Calculated properties

Within r2SCAN meta-GGA, A15 trichromium silicide ((111)-plane biaxial strain: -3%) is found to have a wavenumber of the lowest-lying optical phonon at the Brillouin zone centre (negative if imaginary) of 225.1 cm⁻¹. ordered Sn$_{0.3}$Si$_{0.7}$ (space group I$\bar{4}$m2, tetragonal) ((001)-plane biaxial strain: -1%) was studied in DFT (PBEsol), where its wavenumber of the lowest-lying optical phonon at the Brillouin zone centre (negative if imaginary) equals 26.71 cm⁻¹. AgCuAl$_{2}$ (space group I4/mmm, tetragonal) was studied in DFT (PBEsol), where its wavenumber of the lowest-lying optical phonon at the Brillouin zone centre (negative if imaginary) equals 104.9 cm⁻¹. Within DFT-LDA, metallic rhodium (space group R$\bar{3}$m, rhombohedral) is found to have a wavenumber of the lowest-lying optical phonon at the Brillouin zone centre (negative if imaginary) of 126.5 cm⁻¹. Within HSE06 hybrid DFT, Cr3Si-type Nb$_{3}$Rh ((001) plane strained biaxially by +1.5%, remaining dimensions unchanged) is found to have a wavenumber of the lowest-lying optical phonon at the Brillouin zone centre (negative if imaginary) of 104.1 cm⁻¹. ZrSnO4 (space group Pc) was studied in r2SCAN meta-GGA, where its wavenumber of the lowest-lying optical phonon at the Brillouin zone centre (negative if imaginary) equals 135.9 cm⁻¹. Within r2SCAN meta-GGA, ZrNi$_{5}$ (space group Cmmm, orthorhombic) is found to have a wavenumber of the lowest-lying optical phonon at the Brillouin zone centre (negative if imaginary) of 134.4 cm⁻¹. Ta$_{2}$VC$_{3}$ (space group P$\bar{3}$m1, trigonal) was studied in DFT (PBEsol), where its wavenumber of the lowest-lying optical phonon at the Brillouin zone centre (negative if imaginary) equals 104.8 cm⁻¹. Within PET-MAD-S 1.6 (machine-learned potential), SrCuO2 (space group Cmcm) is found to have a wavenumber of the lowest-lying optical phonon at the Brillouin zone centre (negative if imaginary) of 84.41 cm⁻¹. Within r2SCAN+D4, Sr$_{2}$OI$_{2}$ (space group Ibam, orthorhombic) ((100)-plane biaxial strain: -1%) is found to have a wavenumber of the lowest-lying optical phonon at the Brillouin zone centre (negative if imaginary) of 45.09 cm⁻¹, a mean electronic dielectric constant ε$_{∞}$ of 3.687 and a long-wavelength refractive index n$_{∞}$ averaged over polarisation directions of 1.920. HgRhNiIn (space group F$\bar{4}$3m, cubic) was studied in WC, where its wavenumber of the lowest-lying optical phonon at the Brillouin zone centre (negative if imaginary) equals 130.3 cm⁻¹. Ca$_{2}$Pt$_{3}$Si (space group R$\bar{3}$m, rhombohedral) was studied in MACE-MPA-0 (machine-learned potential), where its wavenumber of the lowest-lying optical phonon at the Brillouin zone centre (negative if imaginary) equals 76.46 cm⁻¹. Zn$_{3}$In$_{2}$O$_{6}$ (space group R3m, rhombohedral) was studied in DFT (PBEsol), where its wavenumber of the lowest-lying optical phonon at the Brillouin zone centre (negative if imaginary) equals 52.28 cm⁻¹. ZrSi2Ge3 (space group P3m1) was studied in HSE06 hybrid DFT, where its wavenumber of the lowest-lying optical phonon at the Brillouin zone centre (negative if imaginary) equals -34.58 cm⁻¹. Within PET-OMat-S (machine-learned potential), Nb$_{2}$As (space group I4/mmm, tetragonal) is found to have a wavenumber of the lowest-lying optical phonon at the Brillouin zone centre (negative if imaginary) of 86.82 cm⁻¹. Within HISS, TiNbVBi (space group I4/mmm, tetragonal) is found to have a wavenumber of the lowest-lying optical phonon at the Brillouin zone centre (negative if imaginary) of 70.12 cm⁻¹. Within HSE06 hybrid DFT, Pt3Cd (space group Pm-3m) (on the lattice of Pt3Ag) (remark: doubtful: differences from other cells or methods may come from unequal k-meshes, smearings or other settings) is found to have a wavenumber of the lowest-lying optical phonon at the Brillouin zone centre (negative if imaginary) of 122.4 cm⁻¹. V$_{3}$C$_{2}$N (space group Immm, orthorhombic) ((001) plane strained biaxially by +1.5%, remaining dimensions unchanged) was studied in GFN1-xTB (tight binding), where its wavenumber of the lowest-lying optical phonon at the Brillouin zone centre (negative if imaginary) equals 164.5 cm⁻¹. Within PET-OMat-S (machine-learned potential), CuBi$_{2}$CrO$_{6}$ (space group C2/m, monoclinic) (remark: doubtful: it relaxed to a cell whose proportions differ from the given one's by over 8%) is found to have a wavenumber of the lowest-lying optical phonon at the Brillouin zone centre (negative if imaginary) of -80.40 cm⁻¹. V$_{2}$Cu (space group Fmmm, orthorhombic) was studied in PET-MAD-S 1.6 (machine-learned potential), where its wavenumber of the lowest-lying optical phonon at the Brillouin zone centre (negative if imaginary) equals 96.49 cm⁻¹. Ga7As5Sb2 (space group I-4m2) was studied in GFN1-xTB (tight binding), where its wavenumber of the lowest-lying optical phonon at the Brillouin zone centre (negative if imaginary) equals 28.75 cm⁻¹. IrPt$_{5}$ (space group C2/m, monoclinic) was studied in PET-MAD-S 1.6 (machine-learned potential), where its wavenumber of the lowest-lying optical phonon at the Brillouin zone centre (negative if imaginary) equals 72.07 cm⁻¹. AlCoMoNi (space group Pmmm) was studied in SevenNet-0 (machine-learned potential), where its wavenumber of the lowest-lying optical phonon at the Brillouin zone centre (negative if imaginary) equals 128.3 cm⁻¹. MgTiPd$_{2}$ (space group Fm$\bar{3}$m, cubic) was studied in r2SCAN meta-GGA, where its wavenumber of the lowest-lying optical phonon at the Brillouin zone centre (negative if imaginary) equals 101.1 cm⁻¹. Within DFT (PBEsol), hafnon (hafnium orthosilicate) (under an applied pressure of 15 GPa) is found to have a wavenumber of the lowest-lying optical phonon at the Brillouin zone centre (negative if imaginary) of 63.74 cm⁻¹, an average κ$_{L}$ at room temperature of 22.21 W/(m K), an in-plane (⊥ c) lattice thermal conductivity at room temperature of 23.03 W/(m K), a c-axis component of the lattice thermal conductivity tensor at room temperature of 20.58 W/(m K) and a κ$_{l}$,avg (300 K, no isotope scattering) of 22.35 W/(m K). Experiment gives HfSiO4 (I41/amd) at ambient pressure a thermal conductivity of 11 W/(m K) (polycrystal, 295 K). Within HISS, Rb2TeO3 (space group P321) (+1.5% biaxial strain in the (0001) plane) is found to have a wavenumber of the lowest-lying optical phonon at the Brillouin zone centre (negative if imaginary) of 54.55 cm⁻¹. Y$_{2}$Sc$_{2}$Ge$_{2}$N (space group I4/mmm, tetragonal) was studied in DFT (PBEsol), where its wavenumber of the lowest-lying optical phonon at the Brillouin zone centre (negative if imaginary) equals 105.9 cm⁻¹, its basal-plane resistivity due to electron-phonon scattering at room temperature equals 72.00 micro-ohm cm, its ρ$_{ph}$(300 K) along c equals 95.33 micro-ohm cm, its electron-phonon coupling constant λ equals 0.400 and its 300 K electron mean free path equals 2.845 nm. Within HSE06 hybrid DFT, TiTa$_{2}$Nb$_{3}$ (space group P4/mmm, tetragonal) (in the TiTa$_{2}$Mo$_{3}$ lattice) is found to have a wavenumber of the lowest-lying optical phonon at the Brillouin zone centre (negative if imaginary) of 52.10 cm⁻¹. chalcopyrite AgFeSe$_{2}$ was studied in DFT (PBEsol), where its wavenumber of the lowest-lying optical phonon at the Brillouin zone centre (negative if imaginary) equals 26.28 cm⁻¹. Within PET-OMat-S (machine-learned potential), Al$_{4}$BAs$_{3}$Sb$_{2}$ (space group Cm, monoclinic) (in the Ga$_{4}$BAs$_{3}$Sb$_{2}$ lattice) is found to have a wavenumber of the lowest-lying optical phonon at the Brillouin zone centre (negative if imaginary) of 68.77 cm⁻¹. AgZnAsS$_{4}$ (space group I$\bar{4}$, tetragonal) was studied in r2SCAN meta-GGA, where its wavenumber of the lowest-lying optical phonon at the Brillouin zone centre (negative if imaginary) equals 54.74 cm⁻¹, its mean electronic dielectric constant ε$_{∞}$ equals 6.690, its long-wavelength refractive index n$_{∞}$ averaged over polarisation directions equals 2.586 and its extraordinary minus ordinary refractive index equals -0.037. Na$_{2}$Pd$_{3}$O$_{4}$ (space group Immm, orthorhombic) (+2% [001] uniaxial strain) was studied in r2SCAN meta-GGA, where its wavenumber of the lowest-lying optical phonon at the Brillouin zone centre (negative if imaginary) equals 74.29 cm⁻¹.